Calculated properties

Calculations on Sc2TiO3 [P-3m1] with TM (remark: doubtful: it includes the strain energy of another functional's geometry) yield a formation energy of -2.81 eV atom⁻¹.

With mBEEF, we obtain for C$_{10}$H$_{8}$ClP$_{3}$ [No. 2] a directional harmonic mean hole mass ⟨1/m$_{h}$*⟩⁻¹ of 2.032 mₑ.

With DFT-r2SCAN, we obtain for Co$_{4}$GeMn$_{2}$Sb [No. 123] a formation energy of -0.25 eV atom⁻¹.

Calculations on triclinic magnesium pyrovanadate with DFT (LDA) yield a calculated band gap of 2.92 eV.

With MEAM (force field), we obtain for Mn$_{6}$Fe$_{3}$Co$_{2}$Ni intermetallic [No. 8] (Cm ordered phase, 67% dissimilar pairs) a cell volume per atom of 11.8 Å³/atom.

With BLYP, we obtain for AlHfInMgO$_{6}$ [No. 146] an electron effective mass m* of 0.42 mₑ.

Calculations on NbCu$_{2}$ intermetallic [No. 71] with DFT-HSE06 yield a formation energy of 0.16 eV atom⁻¹.

Calculations on C$_{10}$H$_{14}$MgN$_{4}$O$_{8}$ [No. 2] (under 1 GPa pressure) with r2SCAN+D3(BJ) (remark: doubtful) yield a directional harmonic mean hole mass ⟨1/m$_{h}$*⟩⁻¹ of 9.075 mₑ.

Calculations on CsRbK2Sr4Bi4 [I4mm] (+1.6% biaxial strain in the (001) plane) with DFT-HSE06 yield an electron effective mass m* of 0.17 mₑ.

With DFT-PBEsol, we obtain for ErZrCo$_{2}$ intermetallic [No. 38] (remark: doubtful) a mass density of 9.268 g/cm^3.

With TASK, we obtain for Cu$_{2}$MgSSiTe$_{3}$ [No. 7] (remark: doubtful) a directional harmonic mean hole mass ⟨1/m$_{h}$*⟩⁻¹ of 0.618 mₑ.

Calculations on PbCuPt$_{2}$O$_{6}$ (lead copper platinum oxide) [No. 65] with mTASK yield a net magnetic moment μ of 0.07 μ_B/atom.

Calculations on alpha-oxygen (+1% uniaxial deformation along [010]) with DFT (LDA) (remark: doubtful: a reported test of magnetic order or of stability may not show what is said of it) yield a net magnetic moment μ of 1.00 μ_B/atom.

With DFT-r2SCAN, we obtain for Ca8Bi3PO2 [Amm2] a directional harmonic mean hole mass ⟨1/m$_{h}$*⟩⁻¹ of 0.272 mₑ.

Calculations on montroydite (HgO) [Pnma] (+0.75% uniaxial strain along [100]) with r2SCAN+D3(BJ) yield an a of 6.737 Å, a length of lattice vector b of 5.478 Å, a unit cell dimension c of 3.519 Å, a mass density of 11.08 g/cm^3, a mean NN distance of 2.058 Å and a shortest O–X distance (X in the first shell) of 2.058 Å. In the lab, HgO (Pnma) shows a = 6.612, b = 5.52, c = 3.521 Å (on the paper's own axes). In the lab, unstrained HgO (Pnma) shows a density of 11.14 g/cm³ (298 K).

Calculations on Hf$_{7}$Rh$_{6}$ intermetallic [No. 166] with SevenNet-0 (machine-learned potential) yield a formation energy of -0.68 eV atom⁻¹.